Computed values

Crystal; Space group; Case; Theory; Remark; Result; measured
Lu4SnC2Sb; P-6m2, hexagonal; -; PBEsol; -; lowest optical phonon at the zone centre (negative if imaginary) 40.74 cm⁻¹; -
AgBaIrH6; F-43m, cubic; -; PET-MAD-S 1.6 (machine-learned potential); -; volume 12.3 Å³/atom; -
CaAuC2; Amm2, orthorhombic; -; HSE06; -; energy of formation 0.27 eV/atom; -
AgBS2; I-42d, tetragonal; -; r²SCAN+D4; -; highest zone-centre vibration of the computed cell 654.6 cm⁻¹; -
La2Y2O4TeSe; Amm2; -1% biaxial strain in the (001) plane; MACE-MPA-0+D3(BJ) (machine-learned potential); -; "energy relative to the unstrained cell 2.425 meV/atom; mean in-plane stress, positive in tension -2.042 GPa"; -
Ba2Ge3Sn; Pmm2, orthorhombic; -; HSE06; -; density of states within about 0.2 eV of the Fermi level 0.406 states/eV per atom; -
YGaGe2; P4/mmm, tetragonal; -; PBEsol; -; bulk modulus 81 GPa; -
Si4GeSn3; Pmm2, orthorhombic; at 2 gigapascals; r2SCAN; -; "longest distance from Ge to its first shell of neighbours 2.582 Å; change in volume -2.753 %"; -
KLaBaF6; P-6, hexagonal; at the lattice parameters of KLaPbF6; EV93; -; calculated band gap 6.59 eV; -
Sr2SeF2; I4/mmm, tetragonal; -; PBEsol; -; bulk modulus 55 GPa; -
RbGeP; R3m, rhombohedral; -; PBEsol; -; bulk modulus 38 GPa; -
SnGeO4; I-4m2, tetragonal; (001) biaxial strain, ε = -2.4%; WC; -; calculated band gap 1.38 eV; -
La2AgAl7; P4mm, tetragonal; -; HSE06; -; calculated band gap 0.00 eV; -
Ta5Fe; P4/mmm; +1.2% biaxial strain in the (100) plane; LDA; -; "density of states within about 0.2 eV of the Fermi level 0.875 states/eV per atom; spin polarisation near the Fermi level 4.32 %; largest spin moment on one atom 0.594 μB"; -
CoRhO4; P2/m; -; vdW-DF2; -; net moment 0.13 μB/atom; -
InGaB2As3Sb; Cm, monoclinic; -; optB88-vdW; -; density of states within about 0.2 eV of the Fermi level 0.055 states/eV per atom; -
divanadium hydride; C2/m, monoclinic; -; PET-OMAD-S (machine-learned potential); -; energy of formation -0.20 eV/atom; -
MoSi2-type Ti2Pd; -; -; PET-OMAD-S (machine-learned potential); -; volume 15.5 Å³/atom; volume 16.00 Å³/atom (diffraction)
CuSiAsTe; R3m, rhombohedral; -; LDA; -; "density of states within about 0.2 eV of the Fermi level 0.279 states/eV per atom; mean Fermi velocity 4.165 10⁵ m/s"; -
ZnGaAsO; Pca21, orthorhombic; -; HSE06; -; "transverse speed of sound in a polycrystal 2.756 km/s; elastic Debye temperature 358.1 K"; -
Zn2GeTe4; I-4; -; r2SCAN; -; energy of formation -0.33 eV/atom; -
half-Heusler HfPtGe; -; +2.4% uniaxial strain parallel to [001]; r2SCAN; -; "lowest optical phonon at the zone centre (negative if imaginary) 162.7 cm⁻¹; mean lattice thermal conductivity at 300 K 16.97 W/(m K); lattice thermal conductivity across the c axis at 300 K 17.10 W/(m K); lattice thermal conductivity along the c axis at 300 K 16.71 W/(m K); mean lattice thermal conductivity at 300 K with a single isotope of each element 17.53 W/(m K)"; -
barium metaplumbate; R3m, rhombohedral; -; LDA; without LO-TO splitting; top optical phonon 594 cm-1; -
Ga2Al3N5; I4/mmm; at 6 GPa; PBEsol; -; volume 8.6 Å³/atom; -
Sr2Sc2Si2O; I4/mmm, tetragonal; -; PBEsol; -; volume 21.8 Å³/atom; -
Mo2CuAl; I4/mmm, tetragonal; -; PET-OMAD-S (machine-learned potential); -; lowest optical phonon at the zone centre (negative if imaginary) 139.2 cm⁻¹; -
MgIn2SiO6; R3, rhombohedral; -; WC; -; energy of formation -2.21 eV/atom; -
V6Sn2O; Fm-3m, cubic; -; PET-OMat-S (machine-learned potential); without LO-TO splitting; top optical phonon 424 cm-1; -
LaFe2C2; I4/mmm, tetragonal; +4.5% (001) biaxial strain, out-of-plane dimension fixed; PBEsol; without LO-TO splitting; top optical phonon 562 cm-1; -
RePd2PtO6; Cmmm, orthorhombic; -; PBEsol; -; volume 11.2 Å³/atom; -
PtZn2Cu; Cmmm, orthorhombic; -; r2SCAN; -; energy of formation -0.36 eV/atom; -
Ga4AlP4Sb; Imm2, orthorhombic; -; r2SCAN; -; energy of formation -0.45 eV/atom; -